Simulation summary

Task: estimate the PET-OMat-S (machine-learned potential) result for WSi$_2$C$_3$ (space group P3m1, #156).
Answer: formation energy 0.1 eV/atom

Task: estimate the r2SCAN+SOC result for TaHfWMo (space group P4mm, #99).
Answer: formation energy 0.0 eV/atom

Task: estimate the DFT-r2SCAN result for NaCdPO4 (space group I-4) (+1.5% biaxial strain in the (100) plane) (remark: without LO-TO splitting).
Answer: highest zone-center phonon 1015 cm-1

Task: estimate the r2SCAN+D3(BJ) result for Pb2MgI6 (space group P-31m).
Answer: lowest optical phonon at the zone centre (negative if imaginary) 15.02 cm⁻¹

Task: estimate the DFT-PBEsol result for HfZr$_2$Pt$_3$Sn$_3$ (space group Amm2, #38) (remark: without LO-TO splitting).
Answer: highest zone-center phonon 205 cm-1

As measured, CuCNS (rhombohedral beta-CuCNS, R3m) has a smallest direct gap of 3.84 eV (film, UV-vis absorption).
Task: estimate the DD-r2SCANH result for CuCNS (space group P6$_3$mc, #186) (+1.8% shear strain between [0001] and [1-100]).
Answer: calculated smallest direct gap 4.303 eV

Q: What does DFT-PBEsol give for RbCsY2Se4 (space group P-6m2)?
A: The electron effective mass is 0.49 m_e.

Task: estimate the DD-r2SCANH result for tetragonal scheelite BiVO4 (space group I41/a) (+1% biaxial strain in the (001) plane).
Answer: calculated smallest direct gap 3.622 eV

Task: estimate the revTPSS result for TiMoSe3Te (space group P3m1).
Answer: density of states within about 0.2 eV of the Fermi level 0.355 states/eV per atom

Q: What does DFT-HSE06 give for VTaC$_2$ (space group R$\bar{3}$m, #166)?
A: The volume is 10 Å³/atom.

Q: What does PET-MAD-S 1.6 (machine-learned potential) give for WVC (space group P$\bar{3}$m1, #164) (remark: without LO-TO splitting)?
A: The highest zone-center phonon is 671 cm-1.

Q: What does rSCAN give for TlPbTeCl (space group R3m)?
A: The formation energy is -0.8 eV/atom.

Experiment gives unstrained MgTa2O6 (P42/mnm) a band gap of 4.28 eV (absorption edge in optical transmission).
Q: What does DFT-HSE06 give for MgTa$_2$O$_6$ (space group P4$_2$/mnm, #136) (+3% biaxial strain in the (001) plane)?
A: The calculated band gap is 4.3 eV.

Task: estimate the DFT (LDA) result for Ca2Mg3La (space group P4/mmm).
Answer: density of states within about 0.2 eV of the Fermi level 0.937 states/eV per atom

Q: What does DFT-PBEsol give for CaPdAuAg (space group I$\bar{4}$m2, #119)?
A: The bulk modulus is 99 GPa.

Task: estimate the DFT-r2SCAN result for Zn$_2$SSe (space group P$\bar{4}$m2, #115) (+1.6% biaxial strain in the (001) plane).
Answer: static dielectric constant 9